As measured, unstrained O2 Ti1 (tetragonal) has a density of 4.26 g/cm³ (colourless tetragonal form). DFT-PBEsol predicts that hexagonal O2 Ti1 (P6222) (-1.5% biaxial strain parallel to (11-20)) has an a-axis lattice constant of 5.677 Å, a length of lattice vector c of 6.181 Å, a mass per unit volume of 2.268 g/cc, a nearest-neighbor distance averaged over all atoms of 1.803 Å, a shortest bond length from O to its first coordination sphere of 1.801 Å and a longest O bond length in the first coordination shell of 1.809 Å.

DFT-PBE predicts that rhombohedral F4 In1 Li1 (R-3m) has an a-axis lattice constant of 3.849 Å, a length of lattice vector c of 17.06 Å, a mass per unit volume of 4.501 g/cc and a nearest-neighbor distance averaged over all atoms of 2.150 Å.

DFT-PBEsol predicts that monoclinic Co1 Ni2 Pt3 (C2/m) (-1.5% biaxial strain parallel to (001)) has an a-axis lattice constant of 8.422 Å, a lattice parameter b of 2.633 Å, a length of lattice vector c of 7.574 Å, a mass per unit volume of 16.44 g/cc, a nearest-neighbor distance averaged over all atoms of 2.567 Å and a shortest bond length from Pt to its first coordination sphere of 2.560 Å.

PBE+U predicts that triclinic Cr1 Mo1 O6 Sr2 (P-1) has an a-axis lattice constant of 5.561 Å, a lattice parameter b of 5.581 Å and a length of lattice vector c of 5.619 Å.

Measurements on LaRhGe3 (I4mm) find a = 4.423 Å (single crystal, 300 K, single-crystal X-ray diffraction). DFT-PBEsol gives LaRhGe3 (I4mm) an a-axis lattice constant of 4.402 Å, a length of lattice vector c of 10.03 Å, a mass per unit volume of 7.853 g/cc and a nearest-neighbor distance averaged over all atoms of 2.571 Å.

DFT-r2SCAN predicts that hexagonal Nb1 Ti9 (P-6m2) (under uniaxial strain of -1.5% in the [0001] direction) has an a-axis lattice constant of 2.941 Å, a length of lattice vector c of 23.10 Å, a mass per unit volume of 5.027 g/cc, a nearest-neighbor distance averaged over all atoms of 2.850 Å, a shortest bond length from Nb to its first coordination sphere of 2.938 Å and a longest Nb bond length in the first coordination shell of 2.941 Å.

DFT-PBEsol predicts that orthorhombic Cu1 Mg1 Zn1 (Imma) (+1.6% biaxial strain parallel to (001)) has an a-axis lattice constant of 5.074 Å, a lattice parameter b of 5.120 Å, a length of lattice vector c of 6.942 Å, a mass per unit volume of 5.644 g/cc, a nearest-neighbor distance averaged over all atoms of 2.626 Å and a shortest bond length from Mg to its first coordination sphere of 2.875 Å.

DFT-PBEsol gives In4As3Sb (Cm) (-1% biaxial strain in the (001) plane) an a-axis lattice constant of 16.08 Å, a lattice parameter b of 4.333 Å, a length of lattice vector c of 7.600 Å, a mass per unit volume of 5.679 g/cc, a nearest-neighbor distance averaged over all atoms of 2.650 Å and a shortest bond length from As to its first coordination sphere of 2.619 Å.

PBE+U predicts that Cu6V2O7 (P21/c) has an a-axis lattice constant of 7.227 Å, a lattice parameter b of 5.299 Å, a length of lattice vector c of 10.82 Å and a conventional unit cell angle β of 114.7 °.

In experiments on Al1 O4 Ta1 (alumotantite, Pbcn) at ambient pressure, the density is 7.47 g/cm³. DFT-PBEsol predicts that tetragonal Al1 O4 Ta1 (P-4m2) (under 4.5 GPa) has an a-axis lattice constant of 3.368 Å, a length of lattice vector c of 5.052 Å, a mass per unit volume of 7.880 g/cc, a nearest-neighbor distance averaged over all atoms of 1.904 Å and a mean distance between the aluminum site and the 4 closest atoms of 1.902 Å.

DFT-PBE gives NaFeMnO4 (Imma) an a-axis lattice constant of 5.934 Å, a lattice parameter b of 6.115 Å, a length of lattice vector c of 8.779 Å, a mass per unit volume of 4.123 g/cc, a nearest-neighbor distance averaged over all atoms of 1.977 Å and a shortest bond length from Na to its first coordination sphere of 2.151 Å.

Measurements on Ge3 Ta5 (I4/mcm) find a = 6.6, c = 12.01 Å (α, tetragonal). DFT-r2SCAN gives tetragonal Ge3 Ta5 (I4/mcm) an a-axis lattice constant of 6.631 Å, a length of lattice vector c of 12.03 Å, a mass per unit volume of 14.10 g/cc, a nearest-neighbor distance averaged over all atoms of 2.631 Å, a shortest bond length from Ta to its first coordination sphere of 2.577 Å and a longest Ta bond length in the first coordination shell of 3.145 Å.

DFT-PBE gives Fe4CoNi2 (R-3m) an a-axis lattice constant of 4.045 Å, a length of lattice vector c of 17.23 Å, a mass per unit volume of 8.156 g/cc and a nearest-neighbor distance averaged over all atoms of 2.437 Å.

In the lab, unstrained SrZrO3 (Pnma) shows a density of 5.48 g/cm³. DFT-PBE gives SrZrO3 (Imma) (-2.4% biaxial strain in the (001) plane) an a-axis lattice constant of 5.716 Å, a lattice parameter b of 8.027 Å, a length of lattice vector c of 5.955 Å, a mass per unit volume of 5.515 g/cc, a nearest-neighbor distance averaged over all atoms of 2.168 Å and a shortest bond length from Zr to its first coordination sphere of 2.072 Å.

DFT-r2SCAN gives Sn4S5Se3 (R3m) (-0.75% uniaxial strain along [1-100]) an a-axis lattice constant of 7.455 Å, a length of lattice vector c of 18.55 Å, a mass per unit volume of 4.843 g/cc, a nearest-neighbor distance averaged over all atoms of 2.610 Å, a shortest bond length from Sn to its first coordination sphere of 2.572 Å and a longest Sn bond length in the first coordination shell of 2.711 Å.

Measurements on Nb1 S2 (2H, P63/mmc) at ambient pressure find a = 3.31, c = 11.89 Å (diffraction). Measurements on Nb1 S2 (hexagonal, P63/mmc) at ambient pressure find a density of 4.41 g/cm³. PBE+D3(BJ) gives hexagonal Nb1 S2 (P63/mmc) (under 8 GPa) an a-axis lattice constant of 3.227 Å, a length of lattice vector c of 11.18 Å, a mass per unit volume of 5.172 g/cc, a nearest-neighbor distance averaged over all atoms of 2.433 Å and a minimum pair distance r_min around Nb sites of 2.433 Å.